{"formula": "SrPbTeO6", "sg": "P312, No. 149", "case": "+3% shear strain between [0001] and [11-20]", "xc": "DFT-r2SCAN", "static dielectric constant": 10.3}
{"formula": "Ti3Ru", "sg": "Immm, No. 71", "case": "-2% biaxial strain in the (001) plane", "xc": "DFT-r2SCAN", "lowest optical phonon at the zone centre (negative if imaginary) [cm⁻¹]": 175.5}
{"formula": "AuPdSn", "sg": "Imm2, No. 44", "xc": "MACE-MPA-0 (machine-learned potential)", "shear modulus (Hill average) [GPa]": 18.10, "Young's modulus (Hill average) [GPa]": 49.82, "highest zone-centre vibration of the computed cell [cm⁻¹]": 162.0, "Poisson's ratio (Hill average)": 0.377, "longitudinal speed of sound in a polycrystal [km/s]": 2.850, "transverse speed of sound in a polycrystal [km/s]": 1.268}
{"formula": "V", "sg": "Fddd", "xc": "DFT-HSE06", "volume [Å³ per atom]": 13.3, "experiment": "V (Im-3m): volume 13.86 Å³/atom (diffraction)"}
{"formula": "Cs5AuO2Se", "sg": "P4/mmm, No. 123", "case": "on the lattice of Cs5AuO2Te", "xc": "DFT-HSE06", "lowest optical phonon at the zone centre (negative if imaginary) [cm⁻¹]": 25.49}
{"formula": "InAsS", "sg": "P2_1/m, No. 11", "xc": "r2SCAN+SOC", "volume [Å³ per atom]": 22.1}
{"formula": "LiICl2", "sg": "P6_3/mmc, No. 194", "xc": "PET-OMAD-S (machine-learned potential)", "volume [Å³ per atom]": 25.6}
{"formula": "NaPSe3", "sg": "C2/m, No. 12", "xc": "HLE17", "mean electron effective mass [electron masses]": 1.63}
{"formula": "PbTiTeO6", "sg": "P312", "xc": "DFT (LDA)", "mean electron effective mass [electron masses]": 0.68}
{"formula": "CuHg2GaSe4", "sg": "I-42m, No. 121", "xc": "DFT-r2SCAN", "calculated band gap [eV]": 0.00}
{"formula": "CuBS2", "sg": "I-42d, No. 122", "case": "-1% uniaxial strain along [110]", "xc": "HISS", "calculated band gap [eV]": 3.28, "experiment": "unstrained CuBS2 (I-42d): band gap 3.61 eV (powder, UV-Vis diffuse reflectance)"}
{"formula": "ordered Mg0.5Zn0.5Se0.5Te0.5", "sg": "Cc, No. 9", "xc": "PBEsol+D3", "calculated band gap [eV]": 1.62}
{"formula": "antifluorite lithia", "case": "+1.5% uniaxial strain along [001]", "xc": "BLYP", "energy relative to the unstrained cell [meV/atom]": 1.061, "uniaxial stress, positive in tension [GPa]": 2.954}
{"formula": "Ba2SrCaS4", "sg": "P2/m", "case": "+1.5% uniaxial strain along [100]", "xc": "DFT-r2SCAN", "volume [Å³ per atom]": 29.3}
{"formula": "Sr2InSi", "sg": "C2, No. 5", "xc": "DFT-PBEsol", "density of states within about 0.4 eV of the Fermi level [states/eV per atom]": 0.458}
{"formula": "Ta2NbRh", "sg": "P4/mmm, No. 123", "xc": "DFT-PBEsol", "lowest optical phonon at the zone centre (negative if imaginary) [cm⁻¹]": 98.74}
{"formula": "MnFe2Sn", "sg": "Fm-3m, No. 225", "xc": "SevenNet-l3i5 (machine-learned potential)", "remark": "not the ground state", "formation energy [eV per atom]": 0.07}
{"formula": "ordered Cs0.2K0.8F", "sg": "C2/m, No. 12", "xc": "PBEsol+D3(BJ)", "volume [Å³ per atom]": 19.0}
{"formula": "GeSi2", "sg": "C2/m, No. 12", "xc": "PET-OMAD-S (machine-learned potential)", "elastic Debye temperature [K]": 444.2}
{"formula": "Al4NAs2Sb", "sg": "I-4, No. 82", "case": "on the lattice of Ga4NAs2Sb", "xc": "PET-MAD-S 1.6 (machine-learned potential)", "lowest optical phonon at the zone centre (negative if imaginary) [cm⁻¹]": 105.3}
{"formula": "ZnSc2HfO6", "sg": "R-3, No. 148", "xc": "DFT-PBEsol", "static dielectric constant": 18.8}
{"formula": "SrCdSn2O6", "sg": "R3, No. 146", "xc": "TASK", "hole mass (harmonic mean over directions) [m_e]": 2.455}
{"formula": "Sr2AlAu", "sg": "Amm2", "xc": "WC", "density of states within about 0.2 eV of the Fermi level [states/eV per atom]": 0.816, "mean Fermi velocity [10⁵ m/s]": 3.832}
{"formula": "YSc3In2N6", "sg": "P3m1, No. 156", "xc": "PET-OMat-S (machine-learned potential)", "bulk modulus [GPa]": 176}
{"formula": "Ga2AlP3", "sg": "P3m1", "case": "-1% biaxial strain in the (0001) plane", "xc": "DFT-r2SCAN", "lattice constant a [Å]": 3.821, "lattice constant c [Å]": 9.494, "density [g/cm³]": 3.588, "mean distance to the nearest neighbour [Å]": 2.347, "shortest distance from Al to its first shell of neighbours [Å]": 2.347, "longest distance from Al to its first shell of neighbours [Å]": 2.365}
{"formula": "hafnium lead carbide MAX phase", "xc": "DFT-PBEsol", "remark": "without LO-TO splitting", "highest zone-center phonon frequency [cm⁻¹]": 601}
{"formula": "ordered Sr0.5Ca0.5RuSi0.25Ge0.75", "sg": "I4mm, No. 107", "case": "+1.6% biaxial strain in the (001) plane", "xc": "MACE-MPA-0 (machine-learned potential)", "volume [Å³ per atom]": 22.4}
{"formula": "ThSe2Cl2", "sg": "C2/m, No. 12", "case": "+1.5% biaxial strain in the (001) plane", "xc": "r2SCAN+D3(BJ)", "lattice constant a [Å]": 7.049, "lattice constant b [Å]": 13.55, "lattice constant c [Å]": 6.776, "density [g/cm³]": 5.076, "mean distance to the nearest neighbour [Å]": 2.622, "shortest distance from Cl to its first shell of neighbours [Å]": 2.795}
{"formula": "Mo2IrZn", "sg": "P4/mmm, No. 123", "xc": "DFT (LDA)", "remark": "doubtful: it includes the strain energy of another functional's geometry", "formation energy [eV per atom]": 0.01}
{"formula": "TiCu2Ir", "sg": "Pmm2", "xc": "MACE-MPA-0 (machine-learned potential)", "volume [Å³ per atom]": 13.7}
{"formula": "Ba2Ag5BiSe2S4", "sg": "C2/m, No. 12", "xc": "DFT-PBEsol", "volume [Å³ per atom]": 23.4}
{"formula": "V2Ru3Zn", "sg": "P4/mmm, No. 123", "case": "-2.4% uniaxial strain along [001]", "xc": "DFT-r2SCAN", "lattice constant a [Å]": 3.012, "lattice constant c [Å]": 8.747, "density [g/cm³]": 9.845, "mean distance to the nearest neighbour [Å]": 2.540, "shortest distance from Zn to its first shell of neighbours [Å]": 2.624, "longest distance from Zn to its first shell of neighbours [Å]": 3.012}